DFT results

formula & symmetry & theory & result & measured \\
\hline
Gd2S3-type Y$_{2}$O$_{3}$ & - & Boltzmann equation in the hybrid HSE06 & ratio of coherences' conductivity κ$_{C}$ to total lattice thermal conductivity at 300 K (Boltzmann equation, HSE06) 21.65 %; κ$_{lat}$ anisotropy (most conductive over least conductive direction) at T = 300 K in HSE06 2.6; smallest eigenvalue of the HSE06 κ$_{l}$ tensor at 300 K 1.62 W m-1 K-1; mean phonon Γ/ω (HSE06, 300 K) 4.9 %; mean phonon thermal conductivity at 300 K from Boltzmann transport with the HSE06 hybrid functional 2.91 W m-1 K-1 & Y2O3 (Ia-3): thermal conductivity = 12.8 W/(m K) (295 K) \\
sinoite (Si$_{2}$ON$_{2}$) & - & Boltzmann equation in the hybrid HSE06 & ratio of coherences' conductivity κ$_{C}$ to total lattice thermal conductivity at 300 K (Boltzmann equation, HSE06) 0.00 %; HSE06 Boltzmann-transport lattice thermal conductivity anisotropy (highest/lowest direction) at 300 K 1.29; lowest directional lattice thermal conductivity at 300 K from the Boltzmann transport equation with HSE06 76.67 W m-1 K-1; phonon ⟨Γ/ω⟩ at 300 K (HSE06, BTE) 0.40 %; orientation-averaged phonon thermal conductivity at 300 K calculated with the HSE06 hybrid functional 91.4 W m-1 K-1 & - \\
AgCuIn$_{2}$S$_{4}$ & I$\bar{4}$ & Boltzmann equation in the hybrid HSE06 & ratio of coherences' conductivity κ$_{C}$ to total lattice thermal conductivity at 300 K (Boltzmann equation, HSE06) 3.45 %; HSE06 Boltzmann-transport lattice thermal conductivity anisotropy (highest/lowest direction) at 300 K 1.05; lowest directional lattice thermal conductivity at 300 K from the Boltzmann transport equation with HSE06 3.12 W m-1 K-1; phonon ⟨Γ/ω⟩ at 300 K (HSE06, BTE) 2.47 %; orientation-averaged phonon thermal conductivity at 300 K calculated with the HSE06 hybrid functional 3.2 W m-1 K-1 & - \\
wurtsalt ZnZrN$_{2}$ & - & Boltzmann equation in the hybrid HSE06 & ratio of coherences' conductivity κ$_{C}$ to total lattice thermal conductivity at 300 K (Boltzmann equation, HSE06) 2.48 %; HSE06 Boltzmann-transport lattice thermal conductivity anisotropy (highest/lowest direction) at 300 K 1.07; lowest directional lattice thermal conductivity at 300 K from the Boltzmann transport equation with HSE06 8.87 W m-1 K-1; phonon ⟨Γ/ω⟩ at 300 K (HSE06, BTE) 2.99 %; orientation-averaged phonon thermal conductivity at 300 K calculated with the HSE06 hybrid functional 9.3 W m-1 K-1 & - \\
ScSeS & P$\bar{1}$ & Boltzmann equation in the hybrid HSE06 & ratio of coherences' conductivity κ$_{C}$ to total lattice thermal conductivity at 300 K (Boltzmann equation, HSE06) 6.49 %; κ$_{lat}$ anisotropy (most conductive over least conductive direction) at T = 300 K in HSE06 1.6; smallest eigenvalue of the HSE06 κ$_{l}$ tensor at 300 K 1.96 W m-1 K-1; mean phonon Γ/ω (HSE06, 300 K) 2.8 %; mean phonon thermal conductivity at 300 K from Boltzmann transport with the HSE06 hybrid functional 2.69 W m-1 K-1 & - \\
AlV$_{3}$O$_{6}$F$_{2}$ & Pmmn & Boltzmann equation in the hybrid HSE06 & ratio of coherences' conductivity κ$_{C}$ to total lattice thermal conductivity at 300 K (Boltzmann equation, HSE06) 2.76 %; mean phonon Γ/ω (HSE06, 300 K) 1.0 % & - \\
Be2BPN4 & Pc & Boltzmann equation in the hybrid HSE06 & ratio of coherences' conductivity κ$_{C}$ to total lattice thermal conductivity at 300 K (Boltzmann equation, HSE06) 0.07 %; HSE06 Boltzmann-transport lattice thermal conductivity anisotropy (highest/lowest direction) at 300 K 1.11; lowest directional lattice thermal conductivity at 300 K from the Boltzmann transport equation with HSE06 215.26 W m-1 K-1; phonon ⟨Γ/ω⟩ at 300 K (HSE06, BTE) 0.11 %; orientation-averaged phonon thermal conductivity at 300 K calculated with the HSE06 hybrid functional 225.7 W m-1 K-1 & - \\
Tl$_{2}$VO$_{3}$ & Pnma & Boltzmann equation in the hybrid HSE06 & ratio of coherences' conductivity κ$_{C}$ to total lattice thermal conductivity at 300 K (Boltzmann equation, HSE06) 30.80 %; phonon ⟨Γ/ω⟩ at 300 K (HSE06, BTE) 6.39 % & - \\
Y$_{3}$CuO$_{6}$ & P$\bar{1}$ & Boltzmann equation in the hybrid HSE06 & ratio of coherences' conductivity κ$_{C}$ to total lattice thermal conductivity at 300 K (Boltzmann equation, HSE06) 7.00 %; HSE06 Boltzmann-transport lattice thermal conductivity anisotropy (highest/lowest direction) at 300 K 1.42; lowest directional lattice thermal conductivity at 300 K from the Boltzmann transport equation with HSE06 5.09 W m-1 K-1; phonon ⟨Γ/ω⟩ at 300 K (HSE06, BTE) 3.20 %; orientation-averaged phonon thermal conductivity at 300 K calculated with the HSE06 hybrid functional 6.2 W m-1 K-1 & - \\
monoclinic NiWO$_{4}$ & - & Boltzmann equation in the hybrid HSE06 & ratio of coherences' conductivity κ$_{C}$ to total lattice thermal conductivity at 300 K (Boltzmann equation, HSE06) 3.89 %; phonon ⟨Γ/ω⟩ at 300 K (HSE06, BTE) 1.76 % & - \\
Cu$_{2}$MgO$_{4}$ & I4$_{1}$/amd & Boltzmann equation in the hybrid HSE06 & ratio of coherences' conductivity κ$_{C}$ to total lattice thermal conductivity at 300 K (Boltzmann equation, HSE06) 2.22 %; HSE06 Boltzmann-transport lattice thermal conductivity anisotropy (highest/lowest direction) at 300 K 7.28; lowest directional lattice thermal conductivity at 300 K from the Boltzmann transport equation with HSE06 6.53 W m-1 K-1; phonon ⟨Γ/ω⟩ at 300 K (HSE06, BTE) 0.86 %; orientation-averaged phonon thermal conductivity at 300 K calculated with the HSE06 hybrid functional 33.85 W m-1 K-1 & - \\
ZnMnGa$_{4}$S$_{8}$ & P$\bar{4}$ & Boltzmann equation in the hybrid HSE06 & ratio of coherences' conductivity κ$_{C}$ to total lattice thermal conductivity at 300 K (Boltzmann equation, HSE06) 0.87 %; phonon ⟨Γ/ω⟩ at 300 K (HSE06, BTE) 0.95 % & - \\
Hf$_{7}$TiO$_{16}$ & P1 & Boltzmann equation in the hybrid HSE06 & ratio of coherences' conductivity κ$_{C}$ to total lattice thermal conductivity at 300 K (Boltzmann equation, HSE06) 18.00 %; HSE06 Boltzmann-transport lattice thermal conductivity anisotropy (highest/lowest direction) at 300 K 1.36; lowest directional lattice thermal conductivity at 300 K from the Boltzmann transport equation with HSE06 2.98 W m-1 K-1; phonon ⟨Γ/ω⟩ at 300 K (HSE06, BTE) 2.50 %; orientation-averaged phonon thermal conductivity at 300 K calculated with the HSE06 hybrid functional 3.51 W m-1 K-1 & - \\
KNaEuNbO$_{5}$ & P4/nmm & Boltzmann equation in the hybrid HSE06 & ratio of coherences' conductivity κ$_{C}$ to total lattice thermal conductivity at 300 K (Boltzmann equation, HSE06) 13.90 %; mean phonon Γ/ω (HSE06, 300 K) 4.6 % & - \\
Lu$_{2}$MoO$_{6}$ & P321 & Boltzmann equation in the hybrid HSE06 & ratio of coherences' conductivity κ$_{C}$ to total lattice thermal conductivity at 300 K (Boltzmann equation, HSE06) 30.00 %; HSE06 Boltzmann-transport lattice thermal conductivity anisotropy (highest/lowest direction) at 300 K 1.50; lowest directional lattice thermal conductivity at 300 K from the Boltzmann transport equation with HSE06 1.34 W m-1 K-1; mean phonon Γ/ω (HSE06, 300 K) 3.3 %; orientation-averaged phonon thermal conductivity at 300 K calculated with the HSE06 hybrid functional 1.57 W m-1 K-1 & - \\
Sm2GeO5 & C2/c & Boltzmann equation in the hybrid HSE06 & ratio of coherences' conductivity κ$_{C}$ to total lattice thermal conductivity at 300 K (Boltzmann equation, HSE06) 16.04 %; HSE06 Boltzmann-transport lattice thermal conductivity anisotropy (highest/lowest direction) at 300 K 1.11; lowest directional lattice thermal conductivity at 300 K from the Boltzmann transport equation with HSE06 2.51 W m-1 K-1; mean phonon Γ/ω (HSE06, 300 K) 2.3 %; orientation-averaged phonon thermal conductivity at 300 K calculated with the HSE06 hybrid functional 2.65 W m-1 K-1 & - \\
CaSiTeO$_{6}$ & P$\bar{6}$c2 & Boltzmann equation in the hybrid HSE06 & ratio of coherences' conductivity κ$_{C}$ to total lattice thermal conductivity at 300 K (Boltzmann equation, HSE06) 1.35 %; HSE06 Boltzmann-transport lattice thermal conductivity anisotropy (highest/lowest direction) at 300 K 3.00; lowest directional lattice thermal conductivity at 300 K from the Boltzmann transport equation with HSE06 7.30 W m-1 K-1; phonon ⟨Γ/ω⟩ at 300 K (HSE06, BTE) 0.85 %; orientation-averaged phonon thermal conductivity at 300 K calculated with the HSE06 hybrid functional 17.0 W m-1 K-1 & - \\
RbScS$_{2}$ & R$\bar{3}$m & Boltzmann equation in the hybrid HSE06 & ratio of coherences' conductivity κ$_{C}$ to total lattice thermal conductivity at 300 K (Boltzmann equation, HSE06) 2.39 %; HSE06 Boltzmann-transport lattice thermal conductivity anisotropy (highest/lowest direction) at 300 K 1.54; smallest eigenvalue of the HSE06 κ$_{l}$ tensor at 300 K 3.40 W m-1 K-1; phonon ⟨Γ/ω⟩ at 300 K (HSE06, BTE) 1.95 %; mean phonon thermal conductivity at 300 K from Boltzmann transport with the HSE06 hybrid functional 4.58 W m-1 K-1 & - \\
Ba$_{2}$CuMoO$_{6}$ & I4/mmm & Boltzmann equation in the hybrid HSE06 & ratio of coherences' conductivity κ$_{C}$ to total lattice thermal conductivity at 300 K (Boltzmann equation, HSE06) 7.73 %; mean phonon Γ/ω (HSE06, 300 K) 2.8 % & - \\